DFT results

Crystal & Symmetry & Case & experiment & Functional & Remark & Result \\
\hline
Al$_{12}$As$_{9}$SbP$_{2}$ & Pm, monoclinic & - & - & PET-MAD-S 1.6 (machine-learned potential) & - & bulk modulus K 67 GPa \\
NbTaLiNaO$_{6}$ & R3, rhombohedral & - & - & SevenNet-0 (machine-learned potential) & - & volume per atom 11.8 Å³/atom \\
(110)-oriented ordered Mg$_{0.75}$Zn$_{0.25}$O surface & P4/mmm, tetragonal & 8.5 Å thin film & - & GGA-PBE & - & EA 2.54 eV \\
In$_{4}$Ca$_{4}$SbAs$_{3}$ & R3m, rhombohedral & - & - & PET-OMAD-S (machine-learned potential) & - & ΔH$_{f}$ -0.62 eV atom⁻¹ \\
Fe$_{2}$TaSc & Fm$\bar{3}$m, cubic & - & - & GGA-PBEsol & - & volume per atom 13.9 Å³/atom \\
(110)-oriented ordered Sc$_{0.5}$Al$_{0.5}$N surface & P4/mmm, tetragonal & 8.7 Å thin film & - & GGA-PBEsol & doubtful: it includes the strain energy of another functional's geometry & surface energy per unit area 1.18 J/m² \\
HfGeO4 & Cmmm & (100) surface, 13.2 Å film & - & GGA-PBE & - & EA 6.71 eV \\
(100)-oriented cotunnite-type calcium hydride surface & Pnma, orthorhombic & 11.8 Å thin film & - & r2SCAN+D4 & - & surface energy per unit area 0.69 J/m² \\
A15 V3Si & Pm-3n & Zn substituting for Si, 12.5% Zn & - & GGA-PBEsol & doubtful & density of states within about 0.4 eV of the Fermi energy 1.201 states/eV per atom \\
yttrium nickel borocarbide & I4/mmm, tetragonal & - & - & PBE+SOC & - & density of states within about 0.4 eV of the Fermi energy 0.394 states/eV per atom \\
(11$\bar{2}$0)-oriented RuZrN$_{2}$ surface & R$\bar{3}$m, rhombohedral & 5.0 Å thin film & - & GGA-PBEsol & - & work function 4.29 eV \\
SnGeSeTe & R3m, rhombohedral & - & - & r2SCAN+SOC & doubtful: the gap is so narrow that the bands may be inverted & electron effective mass 0.12 mₑ \\
NiPd$_{2}$PtSi$_{4}$ & Pm, monoclinic & neutral V$_\text{Si}$ defect (site 3 of 4), 32-atom cell, chemical potentials of the pure elements & - & RPBE & doubtful: it includes the strain energy of another functional's geometry & defect formation enthalpy ΔH$_{f}$ 0.94 eV \\
GeSiO4 & Pc & neutral H interstitial, 24-atom cell, from the pure elements & - & GGA-PBE & - & defect formation enthalpy ΔH$_{f}$ 1.79 eV \\
Nb$_{2}$LiNaO$_{6}$ & R3, rhombohedral & Mg$_\text{Li}$ defect, 1 of 4 replaced & - & GGA-PBEsol & doubtful & net μ$_{spin}$ per cell 0.187 μ_B; maximum local spin moment 0.038 μ_B \\
ZnSn$_{3}$O$_{4}$ & Pmm2, orthorhombic & ultrathin sheet, layer count 1 & - & PBE+D3(BJ) & - & cleavage energy 0.40 J/m² \\
antimony triselenide & - & ultrathin sheet & - & PBE+D3(BJ) & - & EA 4.83 eV \\
Sn$_{2}$GeSi$_{5}$C$_{4}$ & Pm, monoclinic & - & - & r²SCAN & doubtful: the cell and its end members may not have kept one structure & alloy formation enthalpy from the Pm parent compounds Ge$_{3}$Si$_{5}$C$_{4}$ and Sn$_{3}$Si$_{5}$C$_{4}$ 58.16 meV atom⁻¹ \\
indium monotelluride & P6$_{3}$/mmc, hexagonal & ultrathin sheet, 2-layer & - & r²SCAN & - & EA 3.96 eV \\
ordered In$_{0.4}$Al$_{0.6}$Sb & Cm, monoclinic & neutral In$_\text{i}$ defect, 30-atom cell, chemical potentials of the pure elements & - & PET-OMat-S+D3(BJ) (machine-learned potential) & - & defect formation enthalpy ΔH$_{f}$ 1.80 eV \\
ordered Sn$_{0.5}$Ge$_{0.5}$Se & Pmc2$_{1}$, orthorhombic & ultrathin sheet, layer count 1 & - & DFT-LDA & doubtful & E$_{vac}$ − E$_{VBM}$ 4.98 eV \\
cadmium chloride & R$\bar{3}$m, rhombohedral & - & volume = 24.94 Å³/atom (diffraction) & PBE+D3(BJ) & - & volume per atom 25.2 Å³/atom \\
ReNa$_{2}$I$_{4}$Br$_{2}$ & - & ultrathin sheet & - & HSE & - & E$_{vac}$ − E$_{VBM}$ 7.09 eV \\
(001)-oriented FeSi-type manganese monosilicide surface & - & 9.0 Å thin film & - & GGA-PBE & - & density of states within about 0.2 eV of the Fermi energy 0.554 states/eV per atom; spin polarisation of the electronic states near the Fermi level -35.10 %; maximum local spin moment 2.668 μ_B \\